When an Al_Si center in wurtzite SiC (biaxial ε∥ = -0.5% on (0001), 25% Al) is calculated with PBEsol, the unit cell dimension a is 3.062 Å, the unit-cell parameter c is 5.234 Å, the mean distance between the dopant and its 4 nearest neighbours is 1.990 Å and the relative change in mean atomic volume is 3.522 %.

We ran r²SCAN+rVV10 on the (110) surface of MoReS2Te2 in Imm2 (15.0 Å film) and found that its calculated bandgap is 0.00 eV.

When a 2D slab of SnGeS2 is calculated with rSCAN (remark: doubtful: it relaxed to a cell whose proportions differ from the given one's by over 8%), the calculated bandgap is 1.89 eV.

When a 2D slab of ZrSnSe4 in No. 10 (1-layer-thick film) is calculated with LDA (remark: doubtful: it includes the strain energy of another functional's geometry), the enthalpy of formation is -0.77 eV atom⁻¹.

When a V_Si (q = 0) center in Ge7Si in No. 38 (Si-rich limit, 32-atom supercell) is calculated with SevenNet-0 (machine-learned potential), the energy of formation is 1.12 eV.

When bulk SiO2 (P42/mnm) is measured, the optical gap is 8.75 eV (single crystal, 290 K, optical absorption threshold). We ran PW91 on a (001) slab of alpha-cristobalite SiO2 (12.4 Å thick film) and found that its calculated direct band gap is 4.111 eV.

When a (100) slab of Pt2GeSi in No. 31 (3.6 Å thick film) is calculated with PET-OMat-S (machine-learned potential), the surface energy per unit area is 0.83 J/m^2.

When TaMoN2 in No. 164 is calculated with r2SCAN, the density of electronic states g(E) within roughly 0.4 eV on either side of the Fermi level is 0.412 states/eV per atom.

We ran PBE on a (110) slab of tetragonal WSi2 (13.6 Å thick film) and found that its density of electronic states g(E) within roughly 0.2 eV on either side of the Fermi level is 0.439 states/eV per atom.

We ran PBEsol on a Sn_Sb center in a sheet of ScSbSeTe2 (1/7 substitution) (remark: doubtful) and found that its vacuum work function is 5.02 eV.

We ran rev-vdW-DF2 on a slab model of the (11-20) surface of ZrB2 (approximately 8 Å thick) and found that its density of electronic states g(E) within roughly 0.2 eV on either side of the Fermi level is 0.461 states/eV per atom.

We ran PET-OMAD-S+D3(BJ) (machine-learned potential) on Sc2GaIn3N6 in No. 12 and found that its cell volume per atom is 11.3 Å^3/atom.

We ran PBE on a neutral As-on-P antisite in Al3PAs2 in Imm2 (30-atom cell) and found that its calculated widest gap in the density of states around EF is 1.472 eV and its calculated gap between the highest occupied and lowest unoccupied levels is 1.472 eV.

When the (111) surface of diamond cubic Si in Fd-3m (15.8 Å film, hydrogen-capped) is calculated with PBE, the electron affinity χ is 3.84 eV.

We ran PBEsol on K substituting for Cs in rock-salt CsCl in Fm-3m (1 in 16) and found that its energy of substitution is 0.19 eV.

When a 2D slab of 3R-WS2 (4 layers thick) is calculated with PBE+D3(BJ), the mean nearest-neighbour (NN) spacing is 2.408 Å, the out-of-plane distance between the outermost atoms is 21.31 Å and the mean interlayer d-spacing is 6.054 Å.